Computed values

Crystal  Space group  Case  Theory  Result  experiment
cubic intermetallic TiCoBe2  F-43m  spin-unpolarized  r²SCAN  theoretical density 4.92 g/cm³; cohesive energy 4.42 eV/atom; DOS at the Fermi level 1.02 per eV per atom  -
α-silver(II) fluoride  Pbca  -  r2SCANh  calculated band gap 1.99 eV  band gap = 2.2 eV (alpha-AgF2, ceramic, spectroscopic ellipsometry)
K2AgP  Cmcm  -  HSEsol  net magnetization 0.00 μB/atom  -
rhombohedral CaMoO3 (calcium molybdenum oxide)  R-3c  double counting: following, kelvin: 600  PBEsol+DMFT at 600 K, paramagnetic  PM-state E_gap (DMFT) 0.0 eV; ratio of the DMFT effective mass to the band mass 2.0; γ per formula unit (DMFT) 15.1 mJ/(mol K²); largest long-time local moment (z component, paramagnetic DMFT) 0.9 Bohr magnetons; largest unscreened (instantaneous) local moment along one axis within DMFT 1.89 Bohr magnetons  -
orthorhombic LuIrGe (lutetium iridium germanide)  Pnma  -  r²SCAN  ΔH_f -1.01 eV/atom  -
lautite (CuAsS)  Pnma  -  HSE  calculated E_g (direct) 0.97 eV  -
rhombohedral AgBiTe2 (silver bismuth telluride)  R-3m  -  HSE06 with spin-orbit coupling  ΔE_g (smallest vertical gap minus band gap, HSE06 with SOC) 0.37 eV; E_g(HSE06) − E_g(HSE06+SOC) 0.15 eV  -
hexagonal NbWC2 (niobium tungsten carbide)  P-6m2  -  GGA-PBE  ΔH_f -0.14 eV/atom  -
orthorhombic GeN2H2  Fdd2  -  r²SCAN  ΔH_f -0.25 eV/atom  -
orthorhombic BaMn3O4 (barium manganese oxide)  Pmn2_1  -  r2SCAN+U  decomposition energy ΔE_d (compound minus competing phases) 51 meV/atom  -
filled skutterudite PrFe4P12  -  -  GGA-PBE  theoretical density 5.11 g/cm³; decomposition energy ΔE_d (compound minus competing phases) -9 meV/atom; DOS at the Fermi level 0.39 per eV per atom  -
tetragonal BaZnO2 (barium zincate)  I-42d  -  DD-r2SCANH with spin-orbit coupling  calculated band gap 4.97 eV  -
monoclinic LuNi2B2 (lutetium nickel boride)  C2/c  -  r²SCAN  theoretical density 9.02 g/cm³; decomposition energy ΔE_d (compound minus competing phases) -4 meV/atom; cohesive energy 5.80 eV/atom; DOS at the Fermi level 0.45 per eV per atom  -
orthorhombic Rb2NiP2 (rubidium nickel phosphide)  Cmcm  -  r²SCAN  cell volume per atom 27.4 Å³/atom  -
La2O(CN2)2  C2/c  -  r2SCAN+rVV10  cell volume per atom 13.7 Å³/atom  volume = 13.86 Å³/atom (diffraction)
Ti3P4  I-43d  -  r²SCAN  net magnetization 0.00 μB/atom  -
alpha-lithium iodate  -  -  GGA-PBE  theoretical density 4.29 g/cm³; decomposition energy ΔE_d (compound minus competing phases) 14 meV/atom; cohesive energy 3.38 eV/atom  density = 4.502 g/cm³ (305 K)
Ta4C2N  I4/mmm  -  r²SCAN  theoretical density 14.87 g/cm³; decomposition energy ΔE_d (compound minus competing phases) 136 meV/atom; cohesive energy 8.17 eV/atom; DOS at the Fermi level 0.42 per eV per atom  -
monoclinic Y2Te3 (yttrium(III) telluride)  P2_1/m  -  GGA-PBE  net magnetization 0.00 μB/atom  -
orthorhombic intermetallic ZrMn2Fe4Ga6  Immm  -  r²SCAN  largest site-resolved magnetic moment 2.88 Bohr magnetons; magnetization 0.84 T; Fermi-level spin polarization magnitude 24 %; magnetic energy difference ΔE = E_other − E_FM (lowest-energy other order) 41 meV per magnetic atom  -
tetragonal BaRu2Sb2 (barium ruthenium antimonide)  P4/nmm  -  GGA-PBE  cell volume per atom 23.4 Å³/atom  -
Ta3MoB4  Pmm2  -  r²SCAN  theoretical density 12.88 g/cm³; decomposition energy ΔE_d (compound minus competing phases) 2 meV/atom; cohesive energy 7.58 eV/atom; DOS at the Fermi level 0.32 per eV per atom  -
triclinic Tl3CdSbO5  P-1  -  r2SCAN+rVV10  cell volume per atom 18.6 Å³/atom  -
double perovskite Ca2FeReO6  -  -  r²SCAN  net magnetization 0.30 μB/atom  saturation moment per atom = 0.312 μB (polycrystal, 4 K, extraction magnetometry at 30 T)